MoFeB in Fmmm was studied in PBE, where its lattice parameter a equals 4.542 angstrom, its unit cell dimension b equals 7.490 angstrom, its lattice constant c equals 7.654 angstrom, its crystal density equals 8.296 g cm⁻³, its ⟨d_NN⟩ equals 2.276 angstrom and its shortest Fe–X distance (X in the first shell) equals 2.259 angstrom. When CoSe (P63/mmc) is measured, a = 3.621, c = 5.289 Å (NiAs type) and the density is 7.65 g/cm³ (hexagonal, 298 K). CoSe in P63/mmc was studied in PBEsol, where its lattice parameter a equals 3.549 angstrom, its lattice constant c equals 5.103 angstrom, its crystal density equals 8.227 g cm⁻³, its ⟨d_NN⟩ equals 2.414 angstrom, its shortest Co–X distance (X in the first shell) equals 2.414 angstrom and its distance from cobalt to the furthest atom in its first coordination sphere equals 2.551 angstrom. Within r2SCAN, Au₂Cu₂In₃Sn in Pmm2 (-1% biaxial strain in the (010) plane) is found to have a lattice parameter a of 3.673 angstrom, a unit cell dimension b of 4.240 angstrom, a lattice constant c of 10.04 angstrom, a crystal density of 10.46 g cm⁻³, a ⟨d_NN⟩ of 2.690 angstrom and a shortest Cu–X distance (X in the first shell) of 2.649 angstrom. Within PBE+D3(BJ), Al₄TeSe₂S in P3m1 (+1.5% biaxial strain in the (0001) plane) is found to have a lattice parameter a of 3.827 angstrom, a lattice constant c of 16.16 angstrom, a crystal density of 3.447 g cm⁻³, a ⟨d_NN⟩ of 2.486 angstrom, a shortest Te–X distance (X in the first shell) of 2.617 angstrom and a distance from tellurium to the furthest atom in its first coordination sphere of 2.617 angstrom. Experiment gives unstrained WS2 (3R, R3m) a = 3.16, c = 18.45 Å and a density of 7.73 g/cm³. Within PBE+D3(BJ), 3R-WS2 in R3m (-3% biaxial strain in the (0001) plane) is found to have a lattice parameter a of 3.062 angstrom, a lattice constant c of 18.38 angstrom, a crystal density of 8.273 g cm⁻³, a ⟨d_NN⟩ of 2.390 angstrom, a shortest W–X distance (X in the first shell) of 2.390 angstrom and a distance from tungsten to the furthest atom in its first coordination sphere of 2.390 angstrom. As measured, unstrained Te (hexagonal (trigonal symmetry), P3121) has a = 4.45, c = 5.91 Å. As measured, unstrained Te (hexagonal-rhombohedral, metallic, P3121) has a density of 6.24 g/cm³. Within PBE+D3(BJ), trigonal tellurium in P3₁21 (+1.5% uniaxial strain along [11-20]) is found to have a lattice parameter a of 4.301 angstrom, a lattice constant c of 5.932 angstrom, a crystal density of 6.627 g cm⁻³, a ⟨d_NN⟩ of 2.932 angstrom, a shortest Te–X distance (X in the first shell) of 2.932 angstrom and a distance from tellurium to the furthest atom in its first coordination sphere of 2.936 angstrom. Measurements on Na2CuF4 (P21/c) find a = 3.267 Å (single crystal, single-crystal X-ray diffraction, on the paper's own axes). Within PBE, Na₂CuF₄ in P2₁/c is found to have a lattice parameter a of 3.371 angstrom, a unit cell dimension b of 9.426 angstrom, a lattice constant c of 5.719 angstrom, a crystal density of 3.397 g cm⁻³, a ⟨d_NN⟩ of 2.049 angstrom and a conventional-cell β of 93.70 degrees. Measurements on CuTaS3 (Pnma) find a = 9.49, b = 3.53, c = 11.82 Å (diffraction, on the paper's own axes). CuTaS3 in Pnma (+2% biaxial strain in the (001) plane) was studied in PBEsol, where its lattice parameter a equals 9.578 angstrom, its unit cell dimension b equals 3.543 angstrom, its lattice constant c equals 11.52 angstrom, its crystal density equals 5.789 g cm⁻³, its ⟨d_NN⟩ equals 2.279 angstrom and its shortest Ta–X distance (X in the first shell) equals 2.298 angstrom. Within PBE, Mg3Zn2O5 in R-3m (at 4 GPa) is found to have a lattice parameter a of 3.006 angstrom, a lattice constant c of 36.80 angstrom, a crystal density of 4.907 g cm⁻³, a ⟨d_NN⟩ of 2.118 angstrom, a shortest Mg–X distance (X in the first shell) of 2.101 angstrom and a distance from magnesium to the furthest atom in its first coordination sphere of 2.119 angstrom. Within PBEsol, Sn2STe in Pm is found to have a lattice parameter a of 4.445 angstrom, a unit cell dimension b of 4.232 angstrom, a lattice constant c of 6.206 angstrom, a crystal density of 5.684 g cm⁻³, a ⟨d_NN⟩ of 2.759 angstrom and a conventional-cell β of 96.45 degrees. Within PBEsol, YSc₂AlN₄ in P2/m is found to have a lattice parameter a of 5.505 angstrom, a unit cell dimension b of 3.180 angstrom, a lattice constant c of 5.543 angstrom, a crystal density of 4.765 g cm⁻³, a ⟨d_NN⟩ of 2.211 angstrom and a conventional-cell β of 109.9 degrees. Within PBEsol, Si₅GeN₈ in Pm (-0.75% uniaxial strain along [100]) is found to have a lattice parameter a of 7.621 angstrom, a unit cell dimension b of 2.941 angstrom, a lattice constant c of 7.706 angstrom, a crystal density of 3.592 g cm⁻³, a ⟨d_NN⟩ of 1.740 angstrom and a shortest N–X distance (X in the first shell) of 1.721 angstrom. Y2Sc3N5 in C2/m (+0.75% biaxial strain in the (001) plane) was studied in PBE, where its lattice parameter a equals 11.05 angstrom, its unit cell dimension b equals 3.322 angstrom, its lattice constant c equals 8.087 angstrom, its crystal density equals 4.928 g cm⁻³, its ⟨d_NN⟩ equals 2.283 angstrom and its shortest Sc–X distance (X in the first shell) equals 2.262 angstrom. TiNiSi2 in P4/mmm was studied in PBEsol, where its lattice parameter a equals 3.771 angstrom, its lattice constant c equals 3.496 angstrom, its crystal density equals 5.435 g cm⁻³, its ⟨d_NN⟩ equals 2.571 angstrom, its shortest Ni–X distance (X in the first shell) equals 2.571 angstrom and its distance from nickel to the furthest atom in its first coordination sphere equals 2.667 angstrom. Within PBE+D3(BJ), HfSSe in P3m1 is found to have a lattice parameter a of 3.656 angstrom, a lattice constant c of 5.925 angstrom, a crystal density of 7.010 g cm⁻³, a ⟨d_NN⟩ of 2.579 angstrom, a shortest Hf–X distance (X in the first shell) of 2.534 angstrom and a distance from hafnium to the furthest atom in its first coordination sphere of 2.668 angstrom. BaEu3F4Cl4 in P4mm was studied in PBE+U, where its lattice parameter a equals 4.235 angstrom and its lattice constant c equals 14.25 angstrom. Within PBEsol, In₃ScO₆ in R3 (-2.25% biaxial strain in the (0001) plane) is found to have a lattice parameter a of 5.341 angstrom, a lattice constant c of 14.86 angstrom, a crystal density of 6.587 g cm⁻³, a ⟨d_NN⟩ of 2.083 angstrom, a shortest O–X distance (X in the first shell) of 2.046 angstrom and a distance from oxygen to the furthest atom in its first coordination sphere of 2.256 angstrom. In the lab, TlBi (CsCl type (B2), Pm-3m) at ambient pressure shows a = 3.99 Å. Within PBEsol, TlBi in Pm-3m (at 1.5 GPa) is found to have a lattice parameter a of 3.846 angstrom, a crystal density of 12.06 g cm⁻³, a ⟨d_NN⟩ of 3.331 angstrom, a shortest Bi–X distance (X in the first shell) of 3.331 angstrom, a distance from bismuth to the furthest atom in its first coordination sphere of 3.331 angstrom and a volumetric strain of -2.945 %. Zn2SeTe in P3m1 (+1.5% biaxial strain in the (11-20) plane) was studied in PBE, where its lattice parameter a equals 4.248 angstrom, its lattice constant c equals 7.019 angstrom, its crystal density equals 5.172 g cm⁻³, its ⟨d_NN⟩ equals 2.552 angstrom, its shortest Te–X distance (X in the first shell) equals 2.638 angstrom and its distance from tellurium to the furthest atom in its first coordination sphere equals 2.705 angstrom. Within LDA, ScGaN₂ in Cm (-2.25% biaxial strain in the (001) plane) is found to have a lattice parameter a of 11.07 angstrom, a unit cell dimension b of 3.278 angstrom, a lattice constant c of 7.789 angstrom, a crystal density of 5.054 g cm⁻³, a ⟨d_NN⟩ of 1.953 angstrom and a shortest Sc–X distance (X in the first shell) of 2.011 angstrom. Within PBE, TiV₄Si₃ in I4/mcm (+3% biaxial strain in the (001) plane) is found to have a lattice parameter a of 9.826 angstrom, a lattice constant c of 4.642 angstrom, a crystal density of 4.978 g cm⁻³, a ⟨d_NN⟩ of 2.494 angstrom, a shortest Ti–X distance (X in the first shell) of 2.321 angstrom and a distance from titanium to the furthest atom in its first coordination sphere of 2.644 angstrom. In the lab, Cs2O (anti-CdCl2 type, R-3m) at ambient pressure shows a = 4.256, c = 18.99 Å (single crystal, single-crystal X-ray diffraction). In the lab, Cs2O (hexagonal, R-3m) at ambient pressure shows a density of 4.65 g/cm³ (298 K). Within r2SCAN, anti-CdCl2-type dicesium oxide (at 6 GPa) is found to have a lattice parameter a of 3.920 angstrom, a lattice constant c of 18.24 angstrom, a crystal density of 5.782 g cm⁻³, a ⟨d_NN⟩ of 2.735 angstrom, a shortest Cs–X distance (X in the first shell) of 2.735 angstrom and a distance from cesium to the furthest atom in its first coordination sphere of 2.735 angstrom. MgZn₅O₆ in P3m1 (+3% uniaxial strain along [1-100]) was studied in PBEsol, where its lattice parameter a equals 3.310 angstrom, its lattice constant c equals 15.44 angstrom, its crystal density equals 5.180 g cm⁻³, its ⟨d_NN⟩ equals 1.979 angstrom, its shortest O–X distance (X in the first shell) equals 1.968 angstrom and its distance from oxygen to the furthest atom in its first coordination sphere equals 1.991 angstrom. Within PBE+D3(BJ), Bi₂Sb₂Se₃Te₃ in R3m (-1% biaxial strain in the (0001) plane) is found to have a lattice parameter a of 4.164 angstrom, a lattice constant c of 58.93 angstrom, a crystal density of 7.213 g cm⁻³, a ⟨d_NN⟩ of 2.973 angstrom, a shortest Bi–X distance (X in the first shell) of 2.875 angstrom and a distance from bismuth to the furthest atom in its first coordination sphere of 3.052 angstrom.